Computed values

We ran r²SCAN on NbWB2 [P1] (P1 order with 60% unlike pairs) and found that its volume is 10.8 Å^3/atom.

When MoPt2-type Ni2V is calculated with MEAM (force field) (remark: doubtful: it relaxed to a cell whose proportions differ from the given one's by over 8%), the volume is 12.1 Å^3/atom. Experimentally, it has a volume of 11.57 Å³/atom (diffraction).

We ran HSE06 on RuZr2Hf3N6 [P3m1] and found that its volume is 11.9 Å^3/atom.

When CsNO2 [P3121] is calculated with r²SCAN, the volume is 20.0 Å^3/atom.